{"compound": "Mn2Fe2Co3Ni9", "space_group": "Pmm2", "method": "HSE06 hybrid DFT", "density of states within about 0.4 eV of the Fermi level [states/eV per atom]": 0.320, "spin polarisation near the Fermi level [%]": -26.95, "largest spin moment on one atom [μB]": 3.741}
{"compound": "CdHg4Se2Te3", "space_group": "R3m", "system": "(11-20) surface, 6.8 Å film", "method": "DFT-LDA", "ionization potential [eV]": 5.17}
{"compound": "CsRb4Br5", "space_group": "Immm", "method": "PET-MAD-S 1.6 (machine-learned potential)", "shear modulus (Hill average) [GPa]": 7.05, "Young's modulus (Hill average) [GPa]": 17.68, "Poisson's ratio (Hill average)": 0.255, "longitudinal speed of sound in a polycrystal [km/s]": 2.524, "transverse speed of sound in a polycrystal [km/s]": 1.448, "elastic Debye temperature [K]": 136.5}
{"compound": "Ta2V2CN3", "space_group": "P3m1", "system": "neutral carbon-on-nitrogen antisite defect (site 1 of 3), 32-atom cell, from the pure elements", "method": "PET-OMat-S (machine-learned potential)", "defect formation energy [eV]": 1.72}
{"compound": "CdGaSbSe", "space_group": "R3m", "system": "(11-20) surface, 19.4 Å film", "method": "DFT (PBEsol)", "ionization potential [eV]": 4.89}
{"compound": "InSbSe", "space_group": "Pm", "system": "sheet, 2 layers", "method": "rVV10", "hole mass (harmonic mean over directions) [m_e]": 1.409}
{"compound": "iridium oxide", "space_group": "P4_2/mnm", "system": "(100) surface, 4.5 Å film", "method": "DFT (PBEsol)", "surface energy [J/m²]": 2.10}
{"compound": "YOs3B2", "space_group": "P6/mmm", "system": "neutral vacancy on the yttrium sublattice, 36-atom cell", "method": "DFT (PBEsol)", "density of states within about 0.4 eV of the Fermi level [states/eV per atom]": 0.666}
{"compound": "ZnGeO3", "space_group": "Pnma", "system": "Fe substituting for Zn, 1 in 8", "method": "r²SCAN+rVV10", "calculated widest gap near the Fermi level [eV]": 1.773, "calculated gap between filled and empty levels [eV]": 0.000}
{"compound": "Ga7PAs2Sb4", "space_group": "Imm2", "system": "neutral Ga vacancy (site 6 of 7), 28-atom cell, from the pure elements", "method": "SevenNet-l3i5 (machine-learned potential)", "defect formation energy [eV]": 2.32}
{"compound": "MnCo2Sn", "space_group": "Fm-3m", "system": "substitutional germanium on the cobalt site, 1 in 16", "method": "r²SCAN+rVV10", "substitution energy [eV]": 1.44}
{"compound": "Pd3Pb", "space_group": "R-3m", "lab value": "Pd3Pb (Pm-3m): volume 16.16 Å³/atom (diffraction)", "method": "DFT-LDA", "volume [Å³ per atom]": 16.1}